Computed values

formula, space group, method, result, expt.
monoclinic Sr2SiO4, -, HSE06, theoretical lowest direct bandgap 6.38 eV, -
MgBe3Te4, "Pmn21, No. 31", HSEsol, theoretical lowest direct bandgap 2.93 eV; crystallographic density Dx 4.78 g/cm³; decomposition energy (negative if stable) 42 meV/atom, -
orthorhombic MgGeN2, Pna21, HSE06, theoretical lowest direct bandgap 4.18 eV; theoretical electronic band gap Eg with SOC included 4.18 eV, "MgGeN2 (Pna21): band gap 4.28 eV (film, optical transmittance)"
SbSF, P21/c, r2SCAN+rVV10, theoretical lowest direct bandgap 1.99 eV, -
SiSe2, "I-42d, No. 122", r2SCAN+rVV10, theoretical lowest direct bandgap 2.81 eV, -
Y6IrO12, R-3, HSE06, theoretical lowest direct bandgap 2.21 eV; theoretical electronic band gap Eg with SOC included 2.03 eV, -
CuCdGe3As5, "Cc, No. 9", HSE06, theoretical lowest direct bandgap 0.23 eV, -
Mo8BS16Cl3, "R32, No. 155", HSE06, theoretical lowest direct bandgap 2.15 eV, -